Calculated properties

## LiLaIn6 in #123
DFT (LDA) results
average DOS within approximately ±0.2 eV of the Fermi level: 0.503 states/eV per atom

## PbSnSTe in #160, +1.2% biaxial strain in the (11-20) plane
PET-OMat-S (machine-learned potential) results
V/N: 30.4 Å³/atom

## MoReS2Se2 in #156
r2SCAN+D3(BJ) results
average DOS within approximately ±0.2 eV of the Fermi level: 0.596 states/eV per atom

## Ca4PSbO in #107, on the lattice of Ca4AsSbO
DFT-PBE results
theoretical smallest direct gap: 1.284 eV

## Cu2CdTiS4 in #121, -1.5% biaxial strain in the (110) plane
HSEsol results
theoretical band gap: 1.68 eV

## galena (PbS) in Fm-3m, started as rocksalt
DFT-r2SCAN results
Poisson's ratio from the Hill-averaged bulk and shear moduli: 0.267
polycrystalline longitudinal sound velocity: 3.743 km/s
vt (polycrystal): 2.112 km/s
θD from the mean sound velocity: 234.8 K
observed: Poisson's ratio 0.276 (isotropic average of measured elastic constants), longitudinal speed of sound 3450 m/s (300 K, ultrasonic pulse-echo), transverse speed of sound 1910 m/s (NaCl type), Debye temperature 229 K (from elastic constants)

## Al6PAs5 in #6, -4.5% biaxial strain in the (001) plane, other dimensions held
GFN1-xTB (tight binding) results
E(ε) − E(0): 50.66 meV atom⁻¹
average in-plane stress (tensile positive): -9.158 GPa

## Mn2VSbS5, freestanding sheet
DFT-PBEsol results
⟨dNN⟩: 2.487 Å
vertical distance between the top and bottom atoms: 11.86 Å
a-axis lattice constant: 3.588 Å
average distance from the S site to the atoms in its nearest-neighbour shell: 2.555 Å

## SbVO4 in #119
PBEsol+U results
remark: not the ground state
magnetic moment per atom: 0.33 μB/atom

## InNa3Se2 in #47, at 1 GPa
DFT-r2SCAN results
a-axis lattice constant: 4.045 Å
unit-cell edge length c: 8.280 Å
d_max from Se to its first coordination shell: 2.939 Å

## MoWSSe3 in #156, -3% uniaxial strain along [0001]
rev-vdW-DF2 results
a-axis lattice constant: 3.275 Å
unit-cell edge length c: 12.49 Å
density: 7.857 g cm⁻³
⟨dNN⟩: 2.499 Å
shortest Se–X distance (X in the first shell): 2.537 Å
d_max from Se to its first coordination shell: 2.539 Å

## PbHfO2S in #123, at 12 GPa
DFT-PBEsol results
V/N: 15.7 Å³/atom